DFT results

- delafossite CuGaO2: DFT-PBEsol atomic volume 10.9 Å3/atom [observed: volume 11.32 Å³/atom (diffraction)]